First-principles data

With GGA-PBE, we obtain for tetragonal perovskite PbTiO3 (under biaxial strain of -0.5% in the (001) plane) a static dielectric constant of 31.6. Measurements on unstrained PbTiO3 (perovskite, P4mm) find a static permittivity of 200 (approximate value).
With GGA-PBE, we obtain for tetragonal NaAlH4 [I41/a, tetragonal] (under biaxial strain of -4.5% in the (001) plane) a static dielectric constant of 10.1.
With PBE+D3(BJ), we obtain for hexagonal GaS [P-6m2, hexagonal] a static dielectric constant of 9.0. As measured, GaS (P63/mmc) has a static permittivity of 8.63 (average over crystal directions).
With GGA-PBEsol, we obtain for La2O3 [P6/mmm] (+2% biaxial strain in the (0001) plane) a static dielectric constant of 23.9. When unstrained La2O3 (P-3m1) is measured, the static permittivity is 30 (approximate).
With GGA-PBEsol, we obtain for trigonal ScCu2GaO4 [P-3m1, trigonal] (at 6 gigapascals) a static dielectric constant of 11.5.
Calculations on hexagonal GaP (under biaxial strain of +1% in the (0001) plane) with GGA-PBE (remark: doubtful) yield a static dielectric constant of 12.8. As measured, unstrained GaP (zincblende, F-43m) has a static permittivity of 11.1 (298 K).
Calculations on trigonal ScGaN2 [P3m1, trigonal] (with the lattice vectors of ScInN2) with GGA-PBE yield a static dielectric constant of 17.4.
With GGA-PBE, we obtain for TiPtSi [F-43m] (+1% uniaxial strain along [001]) a static dielectric constant of 23.5.
Calculations on ScGaAlN3 [Imm2] with GGA-PBE (remark: doubtful) yield a static dielectric constant of 79.0.
Calculations on trigonal ScInN2 [P3m1, trigonal] (under biaxial strain of -1% in the (0001) plane) with r²SCAN yield a static dielectric constant of 12.0.
Calculations on tetragonal HfO2 [P42/nmc, tetragonal] (under uniaxial strain of +3% in the [001] direction, other dimensions fixed) with GGA-PBEsol (remark: doubtful) yield a static dielectric constant of 134.7. In experiments on unstrained HfO2 (phase not stated), the static permittivity is 25 (bulk value).
With GGA-PBE, we obtain for rhombohedral Al2PAs [R3m, rhombohedral] a static dielectric constant of 11.0.
Calculations on orthorhombic LaAlO3 [Imma, orthorhombic] with GGA-PBEsol yield a static dielectric constant of 26.3. Measurements on LaAlO3 (rhombohedral perovskite, R-3c) find a static permittivity of 24 (approximate value).
With GGA-PBEsol, we obtain for hexagonal K5AgS3 [P-62m, hexagonal] (under biaxial strain of +1.5% in the (0001) plane) (remark: doubtful) a static dielectric constant of 11.9.
Calculations on hexagonal Li3N [P6/mmm, hexagonal] (under biaxial strain of +0.5% in the (0001) plane) with GGA-PBEsol (remark: doubtful) yield a static dielectric constant of 11.2. Measurements on unstrained Li3N (P6/mmm) find a static permittivity of 10.5 (in the basal plane, infrared reflectivity).
Calculations on rhombohedral WSTe [R3m, rhombohedral] (+1% (0001) biaxial strain, out-of-plane dimension fixed) with PBE+D3(BJ) yield a static dielectric constant of 15.7.